| Formula | Symmetry | Functional | Remark | net spin moment [μ_B/atom] | observed |
|---|---|---|---|---|---|
| Nb (niobium metal) | - | RPBE | - | 0.00 | - |
| NiNb2O6 (nickel niobate) | Pbcn | DFT-PBE | - | 0.22 | - |
| marcasite iron ditelluride | Pnnm | BEEF-vdW | - | 0.00 | - |
| Ba2GdInSe5 | Cmc21 | DFT-PBE | in its own antiferromagnetic order | 0.00 | - |
| β-manganese(II) sulfide | F-43m | revPBE+D3 | D3 may have made this false; in its own antiferromagnetic order | 0.00 | - |
| BaV6O11 | P63/mmc | r²SCAN+D3 | - | 0.56 | - |
| RbFeMo2O8 | P-3m1 | BLYP | in its own antiferromagnetic order | 0.00 | - |
| rock-salt europium(II) oxide | - | DFT-PBEsol | - | 3.44 | saturation moment per atom = 3.4 μB (NaCl type, 0 K) |
| fcc Ir | Fm-3m | DFT (LDA) | - | 0.00 | - |
| BaDy2CuO5 | Pnma | HSE06+D3 | in its own antiferromagnetic order; 4f moments left out | 0.00 | - |
| rock-salt CoO | Fm-3m | revTPSS | in its own antiferromagnetic order | 0.00 | - |
| tetragonal FeTe | P4/nmm | rev-vdW-DF2 | - | 1.01 | - |
| YbB6 | Pm-3m | r²SCANh | - | 0.00 | - |
| La4Ni3O10 | Cmce | vdW-DF2 | - | 0.09 | - |
| Mo (molybdenum) | - | revPBE | - | 0.00 | - |
| B2 TiFe | - | BLYP | - | 0.00 | - |
| TiBr2 (titanium dibromide) | P-3m1 | revPBE | in its own antiferromagnetic order | 0.00 | - |
| Co2SiO4 | Pnma | BEEF-vdW | - | 0.21 | - |
| Rh2VSn | I4/mmm | PBE+D3 | - | 0.30 | - |
| MgCr2O4 | Cmcm | DFT (LDA) | in its own antiferromagnetic order | 0.00 | - |
| GdSi (gadolinium monosilicide) | Pnma | AM05 | in its own antiferromagnetic order | 0.00 | saturation moment per atom = 3.65 μB (single crystal, in a saturating field, 4.2 K, pulsed-field magnetization up to 40 T) |
| CeCo3B2 | P6/mmm | DFT (LDA) | - | 0.00 | - |
| Magnéli phase V5O9 | - | rev-vdW-DF2 | - | 0.50 | - |
| Mn2Mo3O8 | P63mc | BLYP | - | 0.00 | - |